With MACE-MPA-0 (machine-learned potential), we obtain for CsO6Te2 (Fd-3m) an average volume per atom of 16 Å³ per atom. Experimentally, it has a volume of 15.27 Å³/atom (233 K, diffraction).
With r²SCAN, we obtain for an isolated sheet of Mo3S8W (+4.5% uniaxial strain along a shortest lattice vector) an E_vac − E_CBM of 4.6 eV.
With MACE-MPA-0+D3(BJ) (machine-learned potential), we obtain for GeO4Zr (R-3m) (remark: doubtful: it relaxed to a cell whose proportions differ from the given one's by over 8%) a bulk modulus B0 of 221 GPa. In experiments on GeO4Zr (I41/a), the bulk modulus is 238 GPa.
Calculations on an isolated sheet of PdPtS2Se2 (+1% uniaxial strain along a shortest lattice vector) with HSE06@PBE yield a calculated direct band gap of 2.326 eV.
Calculations on antifluorite dimagnesium germanide (Fm-3m) (at 1.5 GPa) with r²SCAN yield an electron band mass of 0.24 m_0. In the lab, Mg2Ge (CaF2 type, Fm-3m) at ambient pressure shows an electron mass of 0.18 m_e (lowest conduction subband at X).
With PBEsol, we obtain for Co3Rh (P-6m2) (at 10 GPa) a length of lattice vector a of 2.519 Å, a unit-cell parameter c of 7.926 Å, a ρ of 10.66 g/cm³, an average nearest-neighbour interatomic distance of 2.422 Å, a minimum first-shell distance around Rh of 2.519 Å and a distance from Rh to its farthest first-shell neighbor of 2.527 Å.
With PBEsol, we obtain for InOF (Fddd) (remark: without LO-TO splitting) an ω_max(Γ) of 592 cm⁻¹.
With MACE-MPA-0 (machine-learned potential), we obtain for CLi6O (P-6m2) (remark: without LO-TO splitting) an ω_max(Γ) of 601 cm⁻¹.
With PBEsol, we obtain for Al2PAs (P3m1) (remark: without LO-TO splitting) an ω_max(Γ) of 413 cm⁻¹.
With HSE06@PBE, we obtain for diindium trioxide (In2O3) (Pnma) a calculated band gap of 0.6 eV. Experiment gives In2O3 (cubic, Ia-3) a band gap of 2.8 eV (direct).
Calculations on GaN (P63/mmc) with PBE yield a calculated direct band gap of 1.686 eV. Experimentally, GaN (hexagonal, P63mc) has a band gap of 3.4 eV.
Calculations on Nb2O9Pb3Zr (P4/mmm) (+2% biaxial strain in the (001) plane) with r²SCAN (remark: doubtful) yield an energy relative to the unstrained structure of 11.69 meV per atom.
Calculations on GaN2Y (P3m1) with HSEsol yield a calculated band gap of 2.3 eV.
Calculations on zincblende zinc monosulfide (+0.8% uniaxial strain along [001]) with SCAN yield a hole conductivity effective mass (directional harmonic mean) of 0.392 m_0. In the lab, unstrained ZnS (zincblende, F-43m) shows a hole mass of 0.59 m_e (300 K).
Calculations on HfO6Pb2Ti (P4mm) with GW (G0W0@PBE) (remark: doubtful: differences from other cells or methods may come from unequal k-meshes, smearings or other settings) yield a calculated direct band gap of 3.557 eV.
With PBE, we obtain for GaN2Sc (R-3m) a ρ of 5.586 g/cm³, an average nearest-neighbour interatomic distance of 2.186 Å, a length of lattice vector a of 3.138 Å, a unit-cell parameter c of 14.93 Å and a mean Ga-site bond distance (CN = 6) of 2.174 Å.
Calculations on AuGaLi2 (F-43m) with PW91 yield a DOS within ~0.2 eV of EF of 0.304 states/eV per atom and an average Fermi velocity of 10.12 10⁵ m/s.
With PBEsol, we obtain for FeO2TaTe2 (P2/m) an average volume per atom of 17 Å³ per atom.
Calculations on ClFNa2 (P4/mmm) with LDA yield a Hill-averaged shear modulus GH of 22.37 GPa, a Young's modulus (Voigt–Reuss–Hill average) of 56.26 GPa, a stiffness matrix element C11 of 70.17 GPa, a stiffness matrix element C12 of 32.84 GPa and a stiffness matrix element C13 of 13.39 GPa.
Calculations on GeIr3LaSi (P6/mmm) (-1.5% biaxial strain in the (0001) plane) with PET-OMat-S (machine-learned potential) yield an average volume per atom of 17 Å³ per atom.
Calculations on HgMg3S2Se2 (Pmm2) with HSE06@PBE yield a calculated direct band gap of 2.185 eV.
Calculations on Ba2O6PbSn (P4/mmm) (+1% biaxial strain in the (001) plane, other dimensions held) with r²SCAN yield an energy relative to the unstrained structure of 2.593 meV per atom and an average in-plane stress (tensile positive) of 3.147 GPa.
Calculations on C4Ge3Si7 (Cm) with r²SCAN yield a calculated band gap of 0.0 eV.
Calculations on wurtzite CdSe (P63mc) (-2.4% biaxial strain in the (0001) plane) with PET-OMAD-S (machine-learned potential) yield a lowest zone-centre optic mode frequency (negative when imaginary) of 30.21 cm⁻¹.